Computed values

Task: estimate the BEEF-vdW result for MgScPt [#63] (-1.5% biaxial strain in the (001) plane).
Answer: theoretical energy gap 0.00 eV

In the lab, unstrained NiMoO4 (P2/c) shows a band gap of 1.7 eV (polycrystal, 295 K, optical reflectance edge).
Q: What does M05 give for wolframite-type nickel(II) molybdate [#13] (-3% biaxial strain in the (001) plane) (remark: not the ground state)?
A: The theoretical energy gap is 3.59 eV.